[DFT-r2SCAN] antiperovskite Ca3SnO (Pm-3m), -1.5% uniaxial strain along [111]: unit cell dimension a = 4.801 angstrom, density = 3.826 g/cm3, mean nearest-neighbour distance = 2.595 angstrom, d_min(Sn–first shell) = 3.375 angstrom, maximum first-shell bond length around tin = 3.414 angstrom, average Poisson strain = 0.229 %; vs experiment: unstrained Ca3SnO (cubic antiperovskite, Pm-3m): a = 4.83 Å
[MACE-MPA-0 (machine-learned potential)] Pb2InTaO6 (P4/mmm, #123): softest optical mode frequency at q = 0 (negative if unstable) = -169.4 cm⁻¹
[DFT-HSE06] MgInBr2Cl (P4/mmm, #123), uniaxially strained by +2% along [110]: calculated direct band gap = 3.545 eV, strain energy = 1.269 meV per atom, uniaxial stress σ (positive in tension) = 0.717 GPa
[HISS] Cr2WRh9 (P-3m1, #164) (remark: doubtful: the cell isn't fully relaxed): N(E) within ~0.4 eV of EF = 0.560 states/eV per atom, spin polarisation near the Fermi level = 26.89 %, largest atomic spin magnetic moment = 3.473 μB
[DFT (LDA)] CrSi2 (I4/mmm): softest optical mode frequency at q = 0 (negative if unstable) = 317.7 cm⁻¹
[PET-OMat-S (machine-learned potential)] Pb2MgSSe2 (Imm2, #44), uniaxially strained by -0.75% along [100]: atomic volume = 25.9 Å3/atom
[DFT-PBEsol] CoNiGe2Si2 (R-3m, #166): atomic volume = 13.7 Å3/atom
[DFT-r2SCAN] Ta2SiGe (Amm2): atomic volume = 15.8 Å3/atom
[DFT (LDA)] L10 VPt, (100) biaxial strain, ε∥ = +4.5%, ε⊥ = 0: calculated band gap = 0.00 eV
[PET-OMAD-S+D3(BJ) (machine-learned potential)] kesterite-type Li2CuPS4: shear modulus (VRH average) = 17.54 GPa, isotropic Young's modulus in the Voigt–Reuss–Hill (VRH) scheme = 47.39 GPa, c11 = 71.60 GPa, c12 = 38.26 GPa, c13 = 48.15 GPa, c33 = 64.83 GPa
[r2SCAN+D3(BJ)] TaMoCSe2 (P3m1): density = 8.907 g/cm3, mean nearest-neighbour distance = 2.358 angstrom, unit cell dimension a = 3.289 angstrom, unit-cell edge length c = 8.895 angstrom, average of the 3 shortest interatomic distances from the Mo site = 2.195 angstrom
[r2SCAN+D3(BJ)] InAl5N6 (P31m): atomic volume = 11.0 Å3/atom